DFT results

1. LaSc4Ga5 [P4/mmm]: PET-OMAD-S (machine-learned potential) (remark: without LO-TO splitting) top optical phonon 231 cm⁻¹
2. Cu₂CdSiTe₄ [No. 5]: PBEsol onset of strong absorption (10 per μm) 1.179 eV, reflectance at 589 nm 37.21 %, refractive index at 589 nm 3.846, extinction coefficient at 589 nm 1.007, refractive index at 193 nm 1.451, extinction coefficient at 193 nm 2.257
3. Zr₃PbC [No. 63], (010) biaxial strain, ε = -0.8%: r²SCAN longest distance from C to its first shell of neighbours 2.331 Å, strain normal to the (010) plane 1.367 %
4. TaS₂ [No. 166], under uniaxial strain of +2% in the [0001] direction: rev-vdW-DF2 volume 20 Å³ per atom [measured: unstrained TaS2 (Fmm2): volume 35.06 Å³/atom (diffraction)]
5. LuCoAl₂ [No. 63]: r²SCAN (remark: without LO-TO splitting) top optical phonon 358 cm⁻¹
6. LaOsAl₄ [No. 51]: HSE06 calculated band gap 0.0 eV
7. Ti4AuAsO2 [P-6m2]: MACE-MPA-0 (machine-learned potential) (remark: doubtful: it relaxed to a cell whose proportions differ from the given one's by over 8%) volume 13 Å³ per atom
8. SnSbF₅ [No. 1]: rev-vdW-DF2 (remark: doubtful) hole mass (harmonic mean over directions) 3.759 m_e
9. Al₇AsSb₆ [No. 119]: DSH calculated band gap 1.7 eV
10. AgAlSnO4 [I-4]: r²SCAN density 4.754 g/cm³, mean distance to the nearest neighbour 1.901 Å, lattice constant a 5.152 Å, lattice constant c 25.07 Å, mean distance from the Sn site to its 4 nearest neighbours 1.955 Å
11. Lu₃Al₇ [No. 65]: PBEsol density of states within about 0.2 eV of the Fermi level 0.583 states/eV per atom
12. Y₂Nb₂CSi₂ [No. 12]: r²SCAN density of states within about 0.2 eV of the Fermi level 0.572 states/eV per atom